DFT results

We ran r2SCAN+rVV10 on orthorhombic Sr2(CN2)F2 (Cmce) and found that its calculated band gap is 4.27 eV. When Mg3Mo2F12 (P-421m) is calculated with HSE, the calculated band gap is 3.91 eV. We ran G0W0 with spin-orbit coupling on tetragonal magnesium aluminum tin antimonide (MgAl2SnSb4) (I-4) and found that its calculated band gap is 0.84 eV. When monoclinic actinium magnesium hafnium sulfide (Ac2MgHfS6) (P2_1/c) is calculated with DD-RSH-CAM with spin-orbit coupling, the calculated band gap is 3.30 eV. We ran HSE on rhombohedral YScZn2P2O2 (R3m) and found that its calculated band gap is 1.75 eV. When monoclinic LaI2Cl (P2_1/m) is calculated with r2SCAN+rVV10, the calculated band gap is 2.77 eV. When tetragonal sodium lithium oxide (NaLiO) (P4/nmm) is calculated with HSE, the calculated band gap is 4.68 eV. We ran HSE on Mg3Zn5Pt4O16 (P2) and found that its calculated band gap is 3.55 eV. We ran r2SCAN+rVV10 on trigonal CsNaZr5Ni4Cu2Sn6 (P3m1) and found that its calculated band gap is 0.00 eV. When cubic potassium bismuth oxide (K3BiO3) (P2_13) is calculated with HSE, the calculated band gap is 4.46 eV. As measured, KCu4TeS2 (P4/mmm) has a band gap of 0 eV (KCu4S3 type, metallic, no gap). We ran r²SCAN on tetragonal KCu4TeS2 (P4/mmm) and found that its calculated band gap is 0.00 eV. When LiAl7Ta16O48 (Fmmm) is calculated with HSE, the calculated band gap is 0.82 eV. In the lab, LiGaSe2 (I-42d) shows a band gap of 3.4 eV (powder, optical band gap). We ran r2SCAN+rVV10 on LiGaSe2 (I-42d) and found that its calculated band gap is 2.72 eV. We ran DD-r2SCANH on monoclinic Al3O4(OH) (C2) and found that its calculated band gap is 9.88 eV. When tetragonal RbCdBrCl2 (P4/mbm) is calculated with HSE, the calculated band gap is 3.17 eV. We ran HSE on orthorhombic K2SiO3 (Cmcm) and found that its calculated band gap is 5.48 eV. We ran DD-RSH-CAM with spin-orbit coupling on orthorhombic sodium zinc sulfide (Na4Zn3S5) (Pnma) and found that its calculated band gap is 4.11 eV. When triclinic Ca15Ge8SiO32 (P1) is calculated with G0W0 with spin-orbit coupling, the calculated band gap is 5.05 eV. When CsZn4Al5Te12 (P1) is calculated with HSE, the calculated band gap is 2.70 eV. We ran HSE on orthorhombic BiSbO4 (Pnna) and found that its calculated band gap is 4.18 eV. When TaSbO4F2 (C2/m) is calculated with HSE, the calculated band gap is 5.11 eV. When BiAuO2 (Cmcm) is calculated with HSE06 with spin-orbit coupling, the calculated band gap is 0.91 eV. We ran HSE on monoclinic calcium samarium nickel oxide (CaSm2NiO6) (P2_1/c) (remark: 4f levels left out) and found that its calculated band gap is 3.19 eV. We ran HSE on tetragonal hafnium zirconium osmium silicide (HfZrOs4Si2) (P4/mmm) and found that its calculated band gap is 1.11 eV.